Computed values

compound, symmetry, case, experimental value, method, remark, result
Ga5N3P2, R3m, "neutral P-on-Ga antisite (site 3 of 5), 30-atom cell, from the pure elements", -, r²SCAN, -, E_f 1.66 eV
Cu2ZrS3, -, "neutral vacancy on the S sublattice (next to 2 Cu and 2 Zr) in a sheet, 36-atom cell", -, GGA-PBEsol, -, ionization potential (IP) 5.22 eV
chalcopyrite CuBSe2, I-42d, "Cu-site Fe, 1 in 8", -, r²SCAN, -, a-axis length 5.291 Å; unit-cell parameter c 9.684 Å; mean dopant–neighbour distance over the 4 closest atoms 2.388 Å; change in cell volume per atom 0.286 %
Ir4CuAl5 (101), P4/mmm, 8.8 Å film, -, HSE06, -, density of states N(E) averaged over approximately EF ± 0.2 eV 0.296 states/eV per atom
In4Se3S, Pm, -, -, HSE06+D3, -, computed Eg 1.35 eV
GdCu2In, -, "(110) film, about 9 Å thick, with Lu for the outermost Gd", -, HSE06, -, computed Eg 0.00 eV
AuSn2 (001), C2/c, 10.7 Å film, -, GGA-PBEsol, doubtful, γ_surf 0.64 J m-2
PbMgAsO4Cl, C2/c, -, -, HSE06, -, hole conductivity effective mass (directional harmonic mean) 2.344 m_e
ringwoodite (Mg2SiO4), -, "Si-site Ir, 1 in 4", -, DD-RSH-CAM, -, computed HOMO-LUMO gap 4.305 eV; total magnetization of the cell 1 Bohr magnetons; largest on-site spin moment 0.551 Bohr magnetons
HoB12 (001), Fm-3m, 7.4 Å film, -, r²SCAN, -, largest on-site spin moment 3.883 Bohr magnetons
Y2Ru3CoSi4, P-4m2, -, -, WC, -, density of states N(E) averaged over approximately EF ± 0.4 eV 0.491 states/eV per atom
LaAuZn2 (001), Cmcm, 10.1 Å film, -, MACE-MPA-0 (machine-learned potential), -, γ_surf 0.93 J m-2
In5AlNP5, P1, "C substituting for N, 1 in 4", -, r²SCAN, -, a-axis length 3.998 Å; unit-cell edge length b 6.960 Å; unit-cell parameter c 10.69 Å; mean dopant–neighbour distance over the 4 closest atoms 2.235 Å; change in cell volume per atom 0.122 %
Ta5NbN3, R3, -, -, PBEsol+DMFT, -, max. long-lived d moment (PM state) 0.073 Bohr magnetons; instantaneous d-shell moment (maximum over sites) 1.681 Bohr magnetons
CaIrO3-type MgGeO3, -, -, "MgGeO3 (C2/c): volume 10.88 Å³/atom (293 K, diffraction)", SevenNet-0 (machine-learned potential), -, volume per atom 9.4 Å^3/atom
CuC2N3, Cmcm, -, -, HSE06+D3(BJ), -, ΔHf 0.37 eV/atom
Ag4AlGa, P321, -, -, r²SCAN, "doubtful: the k-mesh, or the interpolation on it, may be too coarse", a-axis length 7.765 Å; unit-cell parameter c 5.722 Å
LaZnAl, C2/m, "neutral Al vacancy, 24-atom cell", -, r²SCAN, -, mean outward displacement of first-shell atoms from the defect site 0.112 Å; greatest distance moved by any host atom 0.281 Å
Sn2SeTe, Pmc21, -, -, r²SCAN, -, ΔHf -0.34 eV/atom
YMg15C16N32, R-3m, -, -, r²SCAN, -, a-axis length 13.12 Å; unit-cell parameter c 14.24 Å
ScAl2Si, P4/mmm, -, -, HISS, -, density of states N(E) averaged over approximately EF ± 0.4 eV 0.307 states/eV per atom
TiTaC2, I41/amd, -, -, HSE06, -, density of states N(E) averaged over approximately EF ± 0.4 eV 0.219 states/eV per atom
YRh4NiGa2, P4/mmm, "neutral Y-on-Ga antisite (8-fold site), 32-atom cell", -, r²SCAN+rVV10, -, density of states N(E) averaged over approximately EF ± 0.4 eV 0.521 states/eV per atom; near-EF spin polarization -42.00 %; total magnetization of the cell 6.403 Bohr magnetons; largest on-site spin moment 0.985 Bohr magnetons
Sr5InGe2, Fmmm, "Pb substituting for In, 1 in 4", -, GGA-PBEsol, -, density of states N(E) averaged over approximately EF ± 0.4 eV 0.726 states/eV per atom
InAl3P3Sb, R3m, "neutral vacancy on the Al sublattice (next to 1 P and 3 Sb), 32-atom cell, from the pure elements", -, GGA-PBEsol, doubtful, E_f 2.02 eV
AgZn4, I4/m, -, -, SevenNet-0 (machine-learned potential), -, lowest optical phonon frequency at Γ (imaginary shown as negative) 68.66 1/cm
SrTiN2, -, "film, in (100) orientation,, about 10 Å thick, with Ge for the outermost Ti", -, GGA-PBEsol, -, conduction band minimum below the vacuum level 3.18 eV
fluorite-type PtSn2, Fm-3m, "Ga substituting for Pt, 1 in 8", -, r²SCAN, -, a-axis length 6.523 Å; mean dopant–neighbour distance over the 8 closest atoms 2.883 Å; change in cell volume per atom 1.952 %
Ba2SrS3, P-3m1, "Ba-site Ca, 1 in 18", -, r²SCAN, -, substitution energy E_sub 0.34 eV
Fe2Si, P4/mmm, "(101) surface, 10.5 Å film", -, GGA-PBEsol, -, electron work function 4.51 eV
BaGaSnSb3, P21/m, "(010) surface, 6.7 Å film", -, HSE06, -, computed Eg 0.00 eV
Ag2CuAl4 (010), Imm2, 9.6 Å film, -, r²SCAN, -, γ_surf 1.09 J m-2